TaNb3Ru4 [Cmmm, No. 65] was studied in PET-MAD-S 1.6 (machine-learned potential), where its formation energy from the elements equals -0.35 eV/atom.

A (100) slab of FeCoNi [I4mm, No. 107] (4.9 Å thin film) was studied in PBEsol, where its surface energy per unit area equals 2.76 J/m^2.

Within r2SCAN, W2Pt4NiSi5 [Pm, No. 6] is found to have a density of states within about 0.4 eV of the Fermi energy of 0.409 states/eV per atom.

As measured, ScAlO3 (perovskite, Pnma) has a longitudinal speed of sound of 10.08 km/s (isotropic aggregate value) and a transverse speed of sound of 5.72 km/s (isotropic aggregate). Within rigid-ion Morse (force field), ScAlO3 [R3c, No. 161] is found to have an elastic stiffness constant C44 of 95.62 GPa, a polycrystalline Poisson's ratio ν (Hill average) of 0.285, a longitudinal acoustic velocity (polycrystalline average) of 9.433 km/s, a speed of sound (shear waves, polycrystal) of 5.174 km/s and a Θ_D (elastic) of 796.0 K.

Within PET-OMAD-S (machine-learned potential), a neutral Ta-site vacancy (VTa) in TiTaRu2 [P4/mmm, No. 123] (32-atom cell, μ_i = μ_i(pure element)) is found to have a formation enthalpy of 1.16 eV.

Within LDA, Fe6PtNi [P-6m2, No. 187] is found to have a density of states within about 0.4 eV of the Fermi energy of 1.283 states/eV per atom, a spin polarization P close to the Fermi level of -57.39 % and a maximum local spin moment of 2.652 μB.

In experiments on K3SbS4 (Cmc21), the volume is 29.12 Å³/atom (diffraction). K3SbS4 [I-43m] was studied in SevenNet-l3i5 (machine-learned potential), where its mean atomic volume equals 30.5 Å^3/atom.

Within RPBE, a W substitutional on Hf (WHf) in NaCl-type HfC (25% W doping) is found to have a density of states within about 0.4 eV of the Fermi energy of 0.277 states/eV per atom.

Within PBE+D3(BJ), a neutral Si interstitial in GeSiN2O [Cm] (30-atom cell) is found to have a calculated largest spacing between adjacent energy levels near the Fermi level of 1.392 eV and a calculated energy separation between the highest filled and lowest empty states of 1.392 eV.

Within PET-OMat-S (machine-learned potential), Al3BP4 [P-43m, No. 215] is found to have an enthalpy of mixing ΔH_mix from the F-43m end members AlP and BP of 154.7 meV per atom.

The (100) surface of In2AlAs3 [I-4m2] (10.5 Å film) was studied in PBE, where its ionization potential (IP) equals 4.93 eV.

A (100) slab of NbW2Si6 [C2/m, No. 12] (4.0 Å thin film) was studied in PBE, where its surface energy per unit area equals 2.00 J/m^2.

Neutral antisite Hf on the Ti sublattice (HfTi) in Hf2AlTiC4 [Pmmm, No. 47] (32-atom cell, μ_i = μ_i(pure element)) was studied in PBE (remark: doubtful: it includes the strain energy of another functional's geometry), where its formation enthalpy equals 0.11 eV.

Within PBE, a (100) slab of ZrGeO4 [I-4m2, No. 119] (7.7 Å thin film) is found to have a mean nearest-neighbor separation of 1.877 Å, a distance between the top and bottom atomic planes of the slab of 6.250 Å and a shortest nearest-neighbor distance of 1.759 Å.

Neutral antisite Cu on the In sublattice (CuIn) in delafossite CuInO2 (28-atom cell, μ_i = μ_i(pure element)) was studied in PET-OMat-S (machine-learned potential), where its formation enthalpy equals 2.95 eV.

A Si substitutional on N (SiN) (site 3 of 4) in Al2TaNbN4O2 [P1, No. 1] (1 out of 12) was studied in PBEsol, where its M_tot per cell equals 1 μB and its maximum local spin moment equals 0.193 μB.

A neutral Sc-site vacancy (VSc) in ScNbB2 [Pmc2_1, No. 26] (32-atom supercell) was studied in PBE, where its density of states within about 0.4 eV of the Fermi energy equals 0.546 states/eV per atom.

Within PBEsol, a (11-20) slab of WC-type MoP (6.4 Å thin film) is found to have a density of states within about 0.2 eV of the Fermi energy of 0.759 states/eV per atom.

Within PET-OMat-S (machine-learned potential), a Ga substitutional on Si (GaSi) in a sheet of SiS2 (1 out of 8) is found to have a substitution energy E_sub of 0.87 eV.

The (110) surface of Ti2ZrCN2 [I4/mmm] (4.4 Å film) was studied in r2SCAN, where its surface energy per unit area equals 1.45 J/m^2.

Within PBE, a (110) slab of ScInN2 [P4/mmm, No. 123] (9.2 Å thin film) is found to have an electron affinity χ of 3.85 eV.

Within r2SCAN, a (11-20)-oriented slab of CoPt (thickness ≈ 8 Å, indexed as {110} in the underlying cubic cell, Ir substituted for the outermost Co) is found to have a calculated energy band gap of 0.00 eV.

A neutral N-site vacancy (VN) (site 2 of 4) in α-Si3N4 (28-atom supercell, Si-rich conditions) was studied in MACE-MPA-0+D3(BJ) (machine-learned potential), where its formation enthalpy equals 2.72 eV.

Within PBE, Zr4WC5 [R-3m, No. 166] is found to have a unit-cell parameter a of 3.275 Å and a c-axis lattice parameter of 40.15 Å.

Within PBE+D3(BJ), a neutral S vacancy in 1T-TiS2 [P-3m1] (under +3% of biaxial strain in the (0001) plane, 27-atom cell) is found to have a density of states within about 0.4 eV of the Fermi energy of 0.371 states/eV per atom.

SnGe2S5O [P1, No. 1] was studied in r2SCAN, where its formation energy from the elements equals -0.55 eV/atom.

Within rev-vdW-DF2, the (10-10) surface of Ti [P6/mmm] (18.5 Å film) is found to have a density of states within about 0.2 eV of the Fermi energy of 1.151 states/eV per atom.

Within PBE+D3, a 2D slab of In6Se5S [Cm, No. 8] (1 layer thick) (remark: doubtful) is found to have an electron affinity χ of 4.52 eV.

RuNiSnSi [Pmn2_1, No. 31] was studied in PET-OMat-S (machine-learned potential), where its mean atomic volume equals 15.9 Å^3/atom.

ZrCuSi2 [P4/nmm, No. 129] was studied in PBE, where its density of states within about 0.4 eV of the Fermi energy equals 0.345 states/eV per atom.

A Cu substitutional on Mg (CuMg) in Mg2Pb [Fm-3m, No. 225] (1 out of 16) was studied in PET-MAD-S 1.6 (machine-learned potential), where its substitution energy E_sub equals 1.12 eV.

Within PBEsol, a neutral S-site vacancy (VS) (next to 3 Cd and 1 Zn) in CdZnS2 [R3m, No. 160] (28-atom supercell) is found to have an average outward displacement of the defect's nearest neighbors of -0.300 Å and a greatest distance moved by any host atom of 0.579 Å.